DFT results

TiNbSi4 (P21/m) by PET-MAD-S 1.6 (machine-learned potential) => atomic volume 14.4 A^3/atom
tetragonal HfH2 by PBEsol => atomic volume 8.5 A^3/atom [measured: volume = 8.79 Å³/atom (diffraction)]